Computed values

TaNi<sub>3</sub>Cu<sub>3</sub>Ga (Pmmm, #47), uniaxially strained by -1.6% along [100] / PBE / mean atomic volume 12.6 A^3/atom
GaGeInO<sub>4</sub> (R3m, #160) / SevenNet-0 (machine-learned potential) (remark: doubtful: the cell is unstable against strain in DFT) / single-crystal elastic constant C11 90.27 GPa / single-crystal elastic constant C12 29.39 GPa / single-crystal elastic constant C13 24.02 GPa / single-crystal elastic constant C33 110.0 GPa / single-crystal elastic constant C44 -13.66 GPa
FeCo<sub>3</sub>B<sub>4</sub> (Pm, #6), uniaxially strained by +0.5% along [001] / PBE / magnetic moment per atom 0.12 μB/atom
Al<sub>2</sub>SeS (R3m, #160) / LDA / mean atomic volume 22.4 A^3/atom
InGaAl2N4 (Cm) / PBEsol / lowest Γ-point phonon frequency excluding acoustic modes (imaginary reported as negative) 121.7 cm^-1 / mean clamped-ion dielectric constant 5.626 / n<sub>avg</sub> (long-wavelength limit, mean over directions) 2.372
high-temperature hexagonal cesium copper trichloride / CHGNet 0.3.0 (machine-learned potential) / mean atomic volume 27.9 A^3/atom [experiment: CsCuCl3 (P6122): volume 26.94 Å³/atom (diffraction)]
Nb<sub>2</sub>S<sub>5</sub> (Pbam, #55) / PET-MAD-S 1.6 (machine-learned potential) / lowest Γ-point phonon frequency excluding acoustic modes (imaginary reported as negative) -33.68 cm^-1
SiO2 (P6222), +3% biaxial strain in the (11-20) plane, other dimensions held / BKS (force field) / energy relative to the unstrained structure 29.11 meV atom⁻¹ / average of the two in-plane principal stresses (tension taken as positive) 10.72 GPa
Mg<sub>4</sub>Si<sub>3</sub>GeN<sub>8</sub> (P1, #1) / LAK / CBM effective mass 0.35 mₑ
Rb<sub>2</sub>PdC<sub>2</sub> (P-3m1, #164) / PBE / calculated electronic band gap 1.49 eV [experiment: optical gap 2.77 eV (at the absorption edge's inflection point, at an unstated temperature, by diffuse reflectance, on a powder)]
rutile zinc fluoride (P4<sub>2</sub>/mnm, #136), uniaxially strained by -3% along [001] / PBE (remark: without LO-TO splitting) / highest phonon wavenumber at q = 0 (without LO–TO splitting) 485 cm^-1 [experiment: unstrained ZnF2 (rutile, P42/mnm): highest zone-centre phonon 522 cm⁻¹ (B2g Raman)]
Au8O3S (P-42m), +0.8% biaxial strain in the (001) plane / PBEsol / hole effective mass (harmonic mean over directions) 0.255 mₑ / energy relative to the unstrained structure 0.109 meV atom⁻¹ / average of the two in-plane principal stresses (tension taken as positive) 0.114 GPa